{"compound": "RbScCuN2", "space_group": "P-4m2", "method": "MACE-MPA-0 (machine-learned potential)", "elastic modulus C44 [GPa]": 6.12}
{"compound": "cubic perovskite BaTiO3", "system": "+2.4% biaxial strain in the (111) plane", "method": "rSCAN", "strain energy per atom [meV atom⁻¹]": 17.44, "mean biaxial stress (tension positive) [GPa]": 8.923}
{"compound": "Pb2BiTaO6", "space_group": "Amm2", "system": "+0.8% biaxial strain in the (001) plane", "method": "HSE06@PBE", "calculated band-gap energy [eV]": 2.73}
{"compound": "LiCuS", "space_group": "F-43m", "method": "r2SCAN+D3(BJ)", "formation enthalpy [eV/atom]": -0.90}
{"compound": "Fe3CoPt3Ni5", "space_group": "Pmmm", "method": "r2SCAN", "magnetic moment per atom [μB per atom]": 1.38}
{"compound": "Mn2V4Si3Ge2", "space_group": "Ibam", "method": "PBE", "lattice constant a [Å]": 7.577, "lattice parameter b [Å]": 15.73, "lattice constant c [Å]": 4.864}
{"compound": "bismutocolumbite (BiNbO4)", "method": "PBEsol", "mean atomic volume [Å³/atom]": 13.8, "measured": "volume 13.83 Å³/atom (diffraction)"}
{"compound": "InSc2BN4", "space_group": "Cm", "system": "+1.5% biaxial strain in the (010) plane, other dimensions held", "method": "r2SCAN", "calculated band-gap energy [eV]": 1.12}